First-principles data

Within DFT-PBEsol, tetratantalum hafnium pentacarbide (R3̄m) ((0001) in-plane biaxial strain of +1%) is found to have a mean atomic volume of 11.3 Å^3/atom.
PtPdGeSi (P2₁/m) ((100) in-plane biaxial strain of +1%) was studied in optB88-vdW, where its mean atomic volume equals 16.6 Å^3/atom.
Nb2O5 (Pmmn) was studied in DFT-PBE, where its mean atomic volume equals 14.5 Å^3/atom. Measurements on Nb2O5 (C2/c) find a volume of 11.91 Å³/atom (diffraction).
Within DFT-PBE, In2AlAs3 (P3m1) is found to have a mean atomic volume of 27.7 Å^3/atom.
Within PBE+D3(BJ), Cu₂WS₂Se₂ (Fmm2) (uniaxial strain ε = +0.8% along [010]) is found to have a mean atomic volume of 21.7 Å^3/atom.
Within PET-OMAD-S (machine-learned potential), SnPbGe₂ (P4̄m2) (uniaxial strain ε = -3% along [001]) is found to have a mean atomic volume of 29.9 Å^3/atom.
Within GFN1-xTB (tight binding), 3R-moly disulfide (R3m) (remark: doubtful: it relaxed to a cell whose proportions differ from the given one's by over 8%) is found to have a mean atomic volume of 17.8 Å^3/atom. Experimentally, MoS2 (R3m) has a volume of 17.68 Å³/atom (diffraction).
Within DFT (r2SCAN), rock-salt CrN (Fm-3m) (remark: not the ground state) is found to have a mean atomic volume of 9.2 Å^3/atom. Experimentally, CrN (Fm-3m) has a volume of 8.92 Å³/atom (diffraction).
Ag₃SbO₃ (R3c) was studied in DFT-PBEsol, where its mean atomic volume equals 14.4 Å^3/atom.
Within DFT (r2SCAN), Cu₂InScO₄ (P2/m) is found to have a mean atomic volume of 13.3 Å^3/atom.
nickel monoaluminide (C2/m) ((010) in-plane biaxial strain of +2%) was studied in PET-MAD-S 1.6 (machine-learned potential), where its mean atomic volume equals 12.5 Å^3/atom. Experiment gives unstrained NiAl (Pm-3m) a volume of 11.96 Å³/atom (diffraction).
NbAg (Pm3̄m) was studied in DFT-PBEsol, where its mean atomic volume equals 17.4 Å^3/atom.